Computed values

Zn2SSe [P3m1], (11-20) surface, 7.9 Å film | RPBE | computed band gap 2.43 eV
monoclinic ZrO2 (0 0 1), film 10.4 angstroms in thickness | HSE06@PBE | computed band gap 5.47 eV [lab value: bulk ZrO2 (monoclinic, P21/c): band gap 5.83 eV (direct)]
Al1 As2 Ga1 [Pmc2_1, no. 26] | GW (G0W0 from PBE) | computed band gap 1.74 eV
Sb2 Sn1 Te4 [R-3m, no. 166] | HSEsol | computed band gap 0.31 eV
Si | B3LYP | computed band gap 1.89 eV [lab value: band gap 1.12 eV (diamond structure)]
CuAu-type LiBi | PBEsol | computed band gap 0.00 eV [lab value: band gap 0 eV (a metal, no gap)]
B2 CoAl (1 1 0), film 8.0 angstroms in thickness | revPBE | computed band gap 0.00 eV [lab value: bulk CoAl (Pm-3m): band gap 0 eV (metallic, no gap)]
Bi1 S1 Sb1 Se1 Te1 [Cm, no. 8] | HSE06@PBE | computed band gap 1.15 eV
Ca1 Se4 Zn3 (0 1 0) [Amm2, no. 38], film 15.2 angstroms in thickness | PBE | computed band gap 0.00 eV
Pd4Te3SeS4 [P1] | HSEsol | computed band gap 1.04 eV
Mo1 Nb2 Re1 S8 [Pmm2, no. 25] | LDA | computed band gap 0.00 eV
O5 Ta1 V1 [P2_1/m, no. 11] | PBE+D3(BJ) | computed band gap 1.78 eV
MgAg [R-3m], (10-10) surface, 3.5 Å film | PBEsol | computed band gap 0.00 eV [lab value: bulk MgAg (Pm-3m): band gap 0 eV (metallic, no gap)]
Ca2 O5 S1 Zr2 [Pmn2_1, no. 31] | HSE06@PBE | computed band gap 4.22 eV
Au1 Pt1 Sn2 (11-20) [P-3m1, no. 164], film 6.4 angstroms in thickness | PBE | computed band gap 0.00 eV
MgCl2 [Pmma], sheet, 2 layers | rev-vdW-DF2 | computed band gap 4.37 eV [lab value: bulk MgCl2 (R-3m): band gap 9.2 eV]
N1 Sc1, thin (110)-oriented layer, approximately 10 Å thick, with Zr on the outermost Sc sites | LDA | computed band gap 0.00 eV
YbMg2Sb2 [P-3m1] | HSE03 (remark: 4f levels left out) | computed band gap 1.01 eV
Mg1 O2 Zn1 (11-20) [P3m1, no. 156], film 8.2 angstroms in thickness | HSE06@PBE | computed band gap 3.90 eV [lab value: Mg0.5Zn0.5O (alloy): band gap 4.5 eV (film, metastable solid solution)]
As1 In1, thin (110)-oriented layer, approximately 9 Å thick, with Sb on the outermost As sites | PBE | computed band gap 0.56 eV
CdHg4Te5 [I-4m2], (100) surface, 4.7 Å film | PBEsol+D3 | computed band gap 1.73 eV [lab value: bulk CdHg4Te5 (alloy, F-43m): band gap 0.15 eV (295 K, standard empirical value)]
Mg2 N4 Si1 Sn1 [I-4, no. 82] | HSE06@PBE | computed band gap 3.22 eV
Al1 B3 N3 P1 (0 1 0) [Cm, no. 8], film 7.0 angstroms in thickness | PBE | computed band gap 0.89 eV
Ga4 Se1 Te3 [P3m1, no. 156] | PBEsol+D3(BJ) | computed band gap 0.23 eV
β-MnO2 (1 0 0) [P4_2/mnm, no. 136], film 4.5 angstroms in thickness | PBEsol (remark: not the ground state; doubtful: the gap is so narrow that the bands may be crossed or inverted) | computed band gap 0.03 eV [lab value: bulk MnO2 (pyrolusite, P42/mnm): band gap 0.25 eV]
ZnGeO3 ilmenite (11-20), film 5.0 angstroms in thickness | LDA | computed band gap 1.97 eV
Pb6 Se1 Te5 (10-10) [P-3m1, no. 164], film 7.8 angstroms in thickness | HSE06@PBE | computed band gap 1.08 eV
Hf3 Se4 Te4 Zr1 [Cm, no. 8] | PBE | computed band gap 0.00 eV
CdInAlO4 [R3m], (11-20) surface, 6.7 Å film | PBEsol | computed band gap 1.21 eV
S1 Se1 W1 [Cm, no. 8] | r²SCAN+rVV10 | computed band gap 0.99 eV [lab value: S1 Se1 W1 (P3m1): optical gap 1.9 eV (film, 1 layer, 0 K, photoluminescence)]
Al2 Mg1 N2 (11-20) [R-3m, no. 166], film 7.6 angstroms in thickness | HSE06 | computed band gap 1.16 eV
zinc-blende BP [F-43m, no. 216] | WC | computed band gap 1.14 eV [lab value: band gap 2.1 eV]